Computed values

When ordered InAs0.375Sb0.625 (C222, #21) ([100] axis strained uniaxially by -1.6%) is calculated with PET-OMat-S (machine-learned potential), the elastic strain energy is 3.155 meV/atom and the σ (uniaxial, tension positive) is -2.485 GPa. When V3Se2Te4 (P-6m2) is calculated with vdW-DF-cx+SOC, the calculated energy band gap is 0.0 eV. We ran PBEsol+D3(BJ) on wurtzite ZnS (P6_3mc, #186) (applied [1-100]–[11-20] shear of +1.2%) and found that its hole effective mass m_h* harmonically averaged over directions is 0.448 m_e. Experiment gives unstrained ZnS (P63mc) a hole mass of 0.49 m_e (in the basal plane, top). We ran Stillinger-Weber (force field) on Hg3SSe2 (P3m1) and found that its average volume per atom is 27 Å³/atom. When C18H10F3NO6S4 (P-1) (at 2 GPa) is calculated with rVV10, the length of lattice vector a is 7.715 Å, the cell length b is 7.671 Å, the cell length c is 16.14 Å, the density ρ is 1.990 g/cm3, the avg. NN distance r_NN is 1.279 Å and the minimum distance from F to its nearest neighbors is 1.362 Å. Measurements on C18H10F3NO6S4 (P-1) find a = 7.893, b = 8.096, c = 16.569 Å (single crystal, 300 K, single-crystal X-ray diffraction, on the paper's own axes). When LaScAl2O6 (P4/mmm) (+0.75% shear strain between [100] and [001]) is calculated with DFT (PBEsol), the hole effective mass m_h* harmonically averaged over directions is 0.765 m_e, the elastic strain energy is 0.223 meV/atom and the tangential stress is 0.961 GPa. We ran r2SCAN meta-GGA on Cd2Mg5S4Se3 (R3m, #160) and found that its average volume per atom is 25 Å³/atom. We ran SevenNet-l3i5 (machine-learned potential) on Y3Si2C2 (I4/mmm, #139) (same cell size and shape as U3Si2C2) (remark: without LO-TO splitting) and found that its highest-frequency Γ mode without LO–TO splitting is 904 cm⁻¹. When BaIrRhP2 (I-4m2, #119) is calculated with DFT (PBEsol), the formation energy from the elements is -1.0 eV per atom. When BeCdHgSe3 (P3m1) is calculated with M06-2X, the calculated energy band gap is 3.7 eV. We ran HSE06 hybrid DFT on Sc2S3 (Fddd, #70) ([001] axis strained uniaxially by +1.6%) and found that its distance from Sc to its farthest first-shell neighbor is 2.634 Å and its average Poisson strain is -0.360 %. When CrPt4CoP (P4/mmm, #123) is calculated with vdW-DF2, the near-Fermi-level density of states (DOS, window half-width ≈ 0.2 eV) is 1.125 states/eV per atom, the spin polarisation of the electronic states near the Fermi level is 34.14 % and the largest atomic spin magnetic moment is 2.514 Bohr magnetons. When LaSO (Cmce) is calculated with AM05, the calculated lowest direct bandgap is 1.957 eV. When Ca3Al3Ge2NbO14 (P321, #150) (same cell size and shape as Ca3Al3Si2NbO14) is calculated with r2SCAN meta-GGA, the G_H is 46.19 GPa, the Young's modulus E in the Hill approximation is 123.4 GPa, the elastic stiffness c11 is 164.4 GPa, the elastic stiffness c12 is 92.15 GPa and the elastic stiffness c13 is 94.18 GPa. We ran PBEsol+SOC on TiTe5 (Cmmm, #65) and found that its calculated energy band gap is 0.0 eV. We ran PET-OMAD-S (machine-learned potential) on Ru3Pd3Al5Ge (Cmm2) and found that its average volume per atom is 14 Å³/atom.